{"formula": "AgCrF5", "sg": "P2/m", "xc": "r2SCAN+U", "E_f [eV/atom]": -2.3}
{"formula": "Na3Nb5O10", "sg": "C2", "xc": "r2SCAN", "mass density [g/cm³]": 5.14, "crystal binding energy relative to isolated atoms [eV/atom]": 6.10, "total DOS at the Fermi energy [per eV per atom]": 0.34}
{"formula": "Ti2NiPd", "sg": "Pmmn", "xc": "r2SCAN", "average volume per atom [Å³ per atom]": 14}
{"formula": "Li5BO4", "sg": "I41md", "xc": "r2SCAN+rVV10", "computed band gap [eV]": 4.8}
{"formula": "CeScSb", "sg": "I4/mmm", "xc": "r2SCAN", "computed band gap [eV]": 0.0}
{"formula": "YbAuIn", "sg": "P-62m", "xc": "PBE", "average volume per atom [Å³ per atom]": 24, "measured": "volume 23.06 Å³/atom (293 K, diffraction)"}
{"formula": "CsAsO3", "sg": "Pbcm", "xc": "r2SCAN", "average volume per atom [Å³ per atom]": 19}
{"formula": "Na4CoO4F", "sg": "C2/m", "xc": "r2SCAN", "magnetic moment per atom [μB/atom]": 0.0}